At the RPBE level, uranium tetraboride (space group P4/mbm, no. 127) (remark: in its own antiferromagnetic order) shows a net magnetization of 0.00 μB per atom.

According to optB88-vdW, PrFe4P12 (space group Im-3) has a bulk modulus of 149 GPa.

According to rVV10, Hg3Cs2I8 (space group Cm, no. 8) has an atomic volume of 45.0 Å^3/atom. Measurements on it find a volume of 45.23 Å³/atom (294 K, diffraction).

At the r2SCAN0 level, PrAlO3 (space group R-3c) (remark: 4f levels left out) shows a computed direct gap Eg^dir of 6.61 eV.

According to BLYP, SnGa4Ba4Se12 (space group P-42_1c, no. 114) has a lattice constant a of 14.272 Å and a cell parameter along the c axis of 6.703 Å. In experiments on it, a = 13.607, c = 6.51 Å (tetragonal).

At the an optimally tuned hybrid with spin-orbit coupling level, AuTeI (space group P2_1/c, no. 14) (on the r2SCAN+rVV10 structure) shows a computed energy gap of 1.34 eV. Experimentally, AuTeI (P21/c) has an optical gap of 0.9 eV (approximate value, spectral reflectance).

According to revPBE+D3, phase II cesium nitrate has an atomic volume of 19.3 Å^3/atom. Experiment gives it a volume of 17.70 Å³/atom (diffraction).

At the B3LYP level, tetragonal barium carbide shows a computed energy gap of 3.45 eV.